Simulation summary

According to LDA, BaTiV2O8 in I-4m2 (remark: doubtful) has a hole mass (harmonic mean over directions) of 1.470 m_e.
According to LDA, CdZn5S5Te in P3m1 has a calculated band gap of 0.00 eV.
At the PET-OMat-S (machine-learned potential) level, Be12Ti in I4/mmm shows a formation energy of -0.18 eV per atom.
According to MACE-MPA-0 (machine-learned potential), Ti5RuAlC3 in R3m has an elastic constant C44 of 61.98 GPa, a Poisson's ratio (Hill average) of 0.286, a longitudinal speed of sound in a polycrystal of 7.389 km/s, a transverse speed of sound in a polycrystal of 4.046 km/s and an elastic Debye temperature of 575.9 K.
According to LDA, trigonal Se in P3_221 has a volume of 22.8 Å³ per atom. When it is measured, the volume is 27.10 Å³/atom (diffraction).
At the SevenNet-0+D3(BJ) (machine-learned potential) level, WGe2SiO8 in C2/m shows a bulk modulus of 216 GPa.
At the r2SCAN level, Co2NiSi6 in I4/mmm (+2% biaxial strain in the (100) plane) shows a density of states within about 0.2 eV of the Fermi level of 0.243 states/eV per atom.
At the r2SCAN level, Pb6SnSe7 in I4/mmm shows a calculated band gap of 0.39 eV.
At the PBEsol level, 2H-SiC in P6_3mc shows a shear modulus (Hill average) of 182.8 GPa, a Young's modulus (Hill average) of 430.6 GPa, an elastic constant C11 of 501.0 GPa, an elastic constant C12 of 111.8 GPa and an elastic constant C13 of 58.95 GPa. Experimentally, SiC (alpha, P63mc) has a shear modulus of 186 GPa (293 K). Experimentally, SiC (phase not stated) has a Young's modulus of 440 GPa (ceramic, fully dense).
According to SevenNet-l3i5 (machine-learned potential), In2S2Se in P-3m1 (remark: doubtful: it includes the strain energy of another functional's geometry) has a formation energy of -0.35 eV per atom.
According to GW (G0W0 from PBE), orthorhombic Ca2Si has a calculated smallest direct gap of 0.611 eV. As measured, it has a band gap of 0.9 eV (298 K, from conductivity slope or optical absorption edge, not stated which).
At the MACE-MPA-0 (machine-learned potential) level, ordered Hf0.25Zr0.75O2 in R-3m shows a lowest optical phonon at the zone centre (negative if imaginary) of 77.16 cm⁻¹.
At the AM05 level, LiPdGa2 in Fm-3m (biaxially strained by +2.4% in the (001) plane, cell otherwise fixed) shows a density of states within about 0.2 eV of the Fermi level of 0.265 states/eV per atom, a mean Fermi velocity of 10.13 10⁵ m/s, an energy relative to the unstrained cell of 9.493 meV/atom and a mean in-plane stress, positive in tension of 4.031 GPa.
At the rigid-ion Morse (force field) level, ordered TiSi0.5Ge0.5O4 in Imm2 (biaxially strained by -3% in the (001) plane, cell otherwise fixed) shows an energy relative to the unstrained cell of 33.40 meV/atom and a mean in-plane stress, positive in tension of -20.14 GPa.
According to LDA, CuGeSeTe in P4/mmm has a calculated band gap of 0.00 eV.
At the RPBE level, CrFeB2 in Pmc21 shows a calculated band gap of 0.00 eV.
According to PBE, Ca3SnO in Pm-3m (at the lattice parameters of Sr3SnO) has a longitudinal speed of sound in a polycrystal of 4.276 km/s, a transverse speed of sound in a polycrystal of 2.934 km/s and an elastic Debye temperature of 314.1 K.
According to PBE, Mn3Ga in P21/m (+0.5% biaxial strain in the (010) plane) (remark: doubtful: the run may have ended in a false, metastable or unconverged electronic or spin state) has a magnetic moment of 0.00 μB per atom. Experimentally, unstrained Mn3Ga (tetragonal D0_22, I4/mmm) has a saturation moment per atom of 0.25 μB (approximate value).
According to PBE, ordered PbZr0.5Ti0.5O3 in R3m has an electron effective mass of 1.24 electron masses.
According to PBE, ordered ScGe0.5Si0.5 in Amm2 ((001) biaxial strain, ε = -0.5%) has a volume of 18.5 Å³ per atom.
According to PBE, Sr2SnPbO6 in P4/mmm has a lowest optical phonon at the zone centre (negative if imaginary) of -113.8 cm⁻¹.
At the PBEsol level, InAsS2 in P-6m2 shows a density of 4.835 g/cm³, a mean distance to the nearest neighbour of 2.582 Å, a lattice constant a of 3.427 Å, a lattice constant c of 8.570 Å and a mean distance from the As site to its 6 nearest neighbours of 2.552 Å.
At the SevenNet-0 (machine-learned potential) level, Rb2AuCuO2 in C2/m shows a shear modulus (Hill average) of 9.46 GPa, a Young's modulus (Hill average) of 24.56 GPa, a Poisson's ratio (Hill average) of 0.298, a longitudinal speed of sound in a polycrystal of 2.583 km/s, a transverse speed of sound in a polycrystal of 1.386 km/s and an elastic Debye temperature of 155.4 K.
At the LDA level, ordered In0.5Sc0.5N in P3m1 (at the lattice parameters of InAlN2) shows a lowest optical phonon at the zone centre (negative if imaginary) of 77.61 cm⁻¹, a mean electronic relative permittivity of 6.447 and a long-wavelength refractive index (mean over directions) of 2.539.
At the PBE level, ordered AlP0.5As0.5 in R3m (under an applied pressure of 1.5 GPa) shows a lattice constant a of 3.946 Å, a lattice constant c of 19.34 Å, a density of 3.054 g/cm³, a mean distance to the nearest neighbour of 2.395 Å, a shortest distance from P to its first shell of neighbours of 2.372 Å and a longest distance from P to its first shell of neighbours of 2.398 Å.
According to PET-OMAD-S (machine-learned potential), TiTaGe2Si2 in C2 has a volume of 14.8 Å³ per atom.
According to PBE, Pb2BiTaO6 in Fm-3m has a hole mass (harmonic mean over directions) of 0.337 m_e.
According to vdW-DF-cx, AuSbSn2 in P-3m1 (remark: doubtful) has a mean Fermi velocity of 10.04 10⁵ m/s.
At the rev-vdW-DF2 level, PbSiAs2 in R3m (remark: without LO-TO splitting) shows a highest zone-center phonon of 418 cm⁻¹.
At the r2SCAN level, TiV2NbO8 in Pm (shear strain of +6.75% between the [010] and [100] directions) shows a density of states within about 0.4 eV of the Fermi level of 0.238 states/eV per atom, a spin polarisation near the Fermi level of 75.84 % and a largest spin moment on one atom of 1.432 μB.
At the PBE level, Pb2ScTaS6 in C2/m (ε_[100] = -0.5%, uniaxial) shows a volume of 23.1 Å³ per atom.
At the r2SCAN level, Mn2Ni4PbGa in R-3m shows a density of states within about 0.2 eV of the Fermi level of 0.481 states/eV per atom, a spin polarisation near the Fermi level of -19.89 % and a largest spin moment on one atom of 3.769 μB.